First-principles data

rVV10 predicts that hexagonal HgO (+3% equibiaxial strain in (11-20)) has a volume per atom of 18 Å³ per atom. Experiment gives unstrained HgO (Imm2) a volume of 16.13 Å³/atom (diffraction). r2SCAN predicts that Ga3Al2N4P (Cm) (-1% equibiaxial strain in (010)) has a volume per atom of 12 Å³ per atom. HSE06 predicts that Cd3PCl3 (Pm) has a volume per atom of 32 Å³ per atom. In the lab, Cd3PCl3 (P-3m1) shows a volume of 25.71 Å³/atom (diffraction). BEEF-vdW predicts that In3AlAs2Sb2 (Cmm2) (uniaxial strain ∥ [010]: +0.5%) has a volume per atom of 32 Å³ per atom. r2SCAN gives HfSe2 (I-42d) a volume per atom of 34 Å³ per atom. HSE06 predicts that CsNa2Bi (Pmmn) has a volume per atom of 41 Å³ per atom. PBEsol predicts that SrCdSi (I-4m2) has a volume per atom of 26 Å³ per atom. r2SCAN predicts that Cu2In2STe3 (C2) has a volume per atom of 28 Å³ per atom. PET-OMAD-S (machine-learned potential) predicts that YAl2N3 (Cmc2_1) has a volume per atom of 12 Å³ per atom. r2SCAN predicts that ScIn2AlN4 (R-3m) (at 4 GPa) has a volume per atom of 11 Å³ per atom. LDA predicts that Cd2Zn2S3Te (R3m) has a volume per atom of 23 Å³ per atom. GAM predicts that NiPtAl2 (P4/mmm) (uniaxial strain ∥ [001]: +0.8%) has a volume per atom of 14 Å³ per atom. TPSSh gives SrHfO3 (R-3) a volume per atom of 15 Å³ per atom. LDA gives TaNbSi3C5 (P3m1) (at 3 GPa) a volume per atom of 11 Å³ per atom. PET-MAD-S 1.6 (machine-learned potential) predicts that MgCN2 (P6_3/mmc) has a volume per atom of 11 Å³ per atom. AM05 gives Zn2STe (C2) a volume per atom of 24 Å³ per atom. PET-OMAD-S (machine-learned potential) predicts that Ti2NbN3 (I4/mmm) has a volume per atom of 10 Å³ per atom. HSE06+D3 predicts that 3R-GaSe (uniaxial strain ∥ [1-100]: +2%) has a volume per atom of 25 Å³ per atom. In experiments on unstrained GaSe (P63/mmc), the volume is 24.13 Å³/atom (diffraction). r2SCAN gives Ca2H2O2ClBr (P3m1) a volume per atom of 17 Å³ per atom. EAM (force field) gives β-W a volume per atom of 15 Å³ per atom. Measurements on it find a volume of 16.42 Å³/atom (diffraction). PBEsol gives delta′-Ti2N (I4_1/amd) (-1% equibiaxial strain in (100)) a volume per atom of 12 Å³ per atom. When unstrained Ti2N (I41/amd) is measured, the volume is 12.58 Å³/atom (diffraction). N12 predicts that NaLuO2 (P6_3/mmc) (external pressure of 4 GPa) has a volume per atom of 13 Å³ per atom. rMS-RPBEl predicts that CrNi5 (F-43m) (remark: not the ground state) has a volume per atom of 12 Å³ per atom. r2SCAN gives GaAl2BP4 (P3m1) a volume per atom of 18 Å³ per atom.